Computed values

At the HSE06 level, ordered AlP0.5Sb0.5 (space group P3m1) (biaxial ε∥ = -3%, (0001) plane) shows a calculated min. direct gap of 0.970 eV. According to PW91, LiF (lithium fluoride) (pressurized to 3 GPa) has a calculated min. direct gap of 9.527 eV. Experimentally, LiF (Fm-3m) at ambient pressure has a band gap of 13.7 eV (single crystal, direct). At the GW (G0W0 from LDA) level, ZnO (zinc monoxide) (space group F-43m) (pressurized to 8 GPa) shows a calculated min. direct gap of 2.314 eV. Measurements on ZnO (zinc blende, F-43m) at ambient pressure find a band gap of 3.27 eV. According to HSE06, MgTe2 (magnesium ditelluride) (space group Pa-3) (at the lattice parameters of RuTe2) (remark: doubtful: the step to a band edge, which was taken from another method's bands, may not hold here) has a calculated min. direct gap of 0.860 eV. According to AM05, AlBN2 (space group P3m1) ((10-10) plane strained biaxially by +2.4%, remaining dimensions unchanged) has a calculated min. direct gap of 4.582 eV. According to PBE, B1 caesium fluoride has a calculated min. direct gap of 5.589 eV. According to HSE06@PBE, hexagonal InGaO3 (space group P63/mmc) (pressurized to 9 GPa) has a calculated min. direct gap of 3.784 eV. Measurements on InGaO3 (β-Ga2O3 type, C2/m) at ambient pressure find a band gap of 3.3 eV (approximate). According to HSE06@PBE, SnSi3 (space group R3m) has a calculated min. direct gap of 0.908 eV. At the r²SCAN0 level, Y2InN3 (space group P-3m1) shows a calculated min. direct gap of 4.093 eV. According to WC, caesium silver bismuth chloride double perovskite has a calculated min. direct gap of 2.660 eV. At the GW (G0W0 from PBE) level, zinc-blende carborundum (uniaxially strained by +3% along [111]) shows a calculated min. direct gap of 5.362 eV. Experiment gives unstrained SiC (3C, F-43m) a smallest direct gap of 5.8 eV (X5v-X1c critical point transition, assigned with band calculation, reflectivity). According to HSE06, ordered In0.5Al0.5N (space group R-3m) (at the lattice parameters of ScAlN2) has a calculated min. direct gap of 4.064 eV. Measurements on In0.5Al0.5N (alloy, wurtzite, P63mc) find an optical gap of 2.56 eV (film, sputtered on sapphire, degenerate n-type 10^20-10^21 cm-3, Burstein-Moss shifted). At the HSE06@PBE level, α-magnesium dihydride (under +4.5% shear between [001] and [100]) shows a calculated min. direct gap of 5.684 eV. According to HSE06@PBE, chalcopyrite AgAlSe2 (space group I-42d) has a calculated min. direct gap of 2.201 eV. When it is measured, the band gap is 2.55 eV (chalcopyrite). At the HSE06 level, ordered AlAs0.5Sb0.5 (space group P-4m2) shows a calculated min. direct gap of 1.323 eV. At the PBEsol level, alpha-quartz silicon(IV) oxide (biaxial ε∥ = +2%, (0001) plane) shows a calculated min. direct gap of 5.924 eV. Measurements on unstrained SiO2 (P42/mnm) find an optical gap of 8.75 eV (single crystal, 290 K, optical absorption threshold). At the GW (G0W0 from PBE) level, LiC (space group Immm) (+1.6% biaxial strain in the (001) plane) shows a calculated min. direct gap of 5.732 eV. According to HSE06@PBE, α-dilithium oxide has a calculated min. direct gap of 7.097 eV. According to PBE, ordered Ge0.5Si0.5C (space group P-4m2) has a calculated min. direct gap of 1.858 eV. According to GW (G0W0 from LDA), NaCl-type potassium bromide (pressurized to 6 GPa) has a calculated min. direct gap of 7.580 eV. Measurements on KBr (Fm-3m) at ambient pressure find a band gap of 7.4 eV. According to HSE06, CdCl2-type CdBr2 (space group R-3m) has a calculated min. direct gap of 3.929 eV. Experimentally, CdBr2 (R-3m) has a band gap of 4.5 eV. According to HSE06, In2AlSbAs2 (space group I-4m2) has a calculated min. direct gap of 0.784 eV. According to HSE06, ceria (cerium(IV) oxide) (space group Fm-3m) (under uniaxial strain of +2% in the [111] direction, other dimensions fixed) has a calculated min. direct gap of 3.656 eV. In experiments on unstrained CeO2 (cubic fluorite, Fm-3m), the smallest direct gap is 3.27 eV (powder, UV-vis absorption). According to WC, delafossite silver indium oxide (pressurized to 10 GPa) has a calculated min. direct gap of 1.089 eV. As measured, AgInO2 (3-layer polytype, R-3m) at ambient pressure has a smallest direct gap of 3.0 eV (powder, diffuse reflectance).